compound	symmetry	case	functional	remark	result	expt.
Ge₅Si₃	R3m	+2.25% [0001] uniaxial strain, lateral dimensions fixed	GFN1-xTB (tight binding)	doubtful: the gap is so narrow that the bands may be inverted	harmonic average of the effective mass of holes over crystal directions 0.131 m0	-
In₂Ga₃AlN₆	Cm	-	PBEsol	-	electron band mass 0.11 m0	-
HgCdSTe	R3m	-	PBE	-	atomic volume 31.4 Å³/atom	-
Li4AgCuBi2	R3m	-	PBE	-	atomic volume 18.7 Å³/atom	-
MnFeCo₃Pd₃	P4mm	(001) in-plane biaxial strain of +1.6%, no out-of-plane cell relaxation	PBE	-	total magnetic moment per atom 1.62 Bohr magnetons per atom	-
SnSi₅C₆	P3m1	-3.6% biaxial strain parallel to (101̄0)	GFN1-xTB (tight binding)	-	harmonic average of the effective mass of holes over crystal directions 1.225 m0; strain-induced change in total energy 43.15 meV per atom; mean in-plane stress σ∥ (positive = tensile) -17.22 GPa	-
NiAs-type TiS	-	+0.75% biaxial strain parallel to (0001)	LDA	-	min. optical phonon freq. at Γ (imag. as negative) 261.0 cm^-1	-
Ba₃LaAs₂	Immm	-	PBE	-	atomic volume 35.9 Å³/atom	-
Bi₃CoO₆	P1	-	PBE+U	-	total magnetic moment per atom 0.00 Bohr magnetons per atom	-
CdHgZnSe3	Imm2	-2.25% uniaxial strain along [100], other dimensions held	Stillinger-Weber (force field)	-	strain-induced change in total energy 4.157 meV per atom; uniaxial normal stress (compression negative) -2.291 GPa	-
TiGeSi₂O₈	P3m1	-	MACE-MPA-0 (machine-learned potential)	without LO-TO splitting	highest optical phonon frequency at Γ 1121 cm^-1	-
CdZnSn₂O₆	R3	+1% biaxial strain parallel to (101̄0)	MACE-MPA-0+D3(BJ) (machine-learned potential)	-	atomic volume 12.5 Å³/atom	-
TaNbCo4	F-43m	spins alternating (001) planes	PBEsol	-	mass density 11.58 g/cm^3; average nearest-neighbor distance 2.478 Å	-
NiPd	P63/mmc	-	PBE	without LO-TO splitting	highest optical phonon frequency at Γ 246 cm^-1	-
AlB₂N₃	Fmm2	-	PBE	doubtful	harmonic average of the effective mass of holes over crystal directions 1.019 m0	-
PtBiSb	R3	-1.5% biaxial strain in the (0001) plane, other dimensions held	PET-MAD-S 1.6 (machine-learned potential)	-	strain-induced change in total energy 7.973 meV per atom; mean in-plane stress σ∥ (positive = tensile) -3.610 GPa	-
In₂AlAs₂Sb	P3m1	under 2 GPa	r2SCAN	-	lattice constant a 4.269 Å; cell length c 10.56 Å; mass density 5.264 g/cm^3; average nearest-neighbor distance 2.592 Å; minimum first-shell coordination distance d_min of In 2.599 Å; maximum distance from In to its first-shell neighbors 2.717 Å	-
NdLa	R3̄m	-0.75% biaxial strain parallel to (0001)	MACE-MPA-0 (machine-learned potential)	-	strain-induced change in total energy 0.877 meV per atom; mean in-plane stress σ∥ (positive = tensile) -0.523 GPa	-
Ge₂Si₃	Imm2	-	PBEsol	-	atomic volume 21.0 Å³/atom	-
Mg₂PrNiAu	P4/nmm	-	PBE	-	lattice constant a 4.246 Å; cell length c 11.80 Å	-
Ta₆O	C2/m	-1% biaxial strain parallel to (001)	PBEsol	-	maximum distance from Ta to its first-shell neighbors 2.236 Å; out-of-plane strain normal to (001) 1.028 %	-
GeSi₅N₈	Pm	-1.5% biaxial strain parallel to (001)	PBE	doubtful	strain-induced change in total energy 6.920 meV per atom	-
TiNbCu₃	I4mm	-	PBEsol	-	DOS within ~0.2 eV of EF 0.605 states/eV per atom; near-EF spin polarization 0.36 %; largest local spin magnetic moment μ_spin 0.186 μB	-
SrTiO₃	P4mm	-	PBEsol	-	calculated E_gap 1.82 eV	SrTiO3 (perovskite, Pm-3m): band gap 3.25 eV (ellipsometry)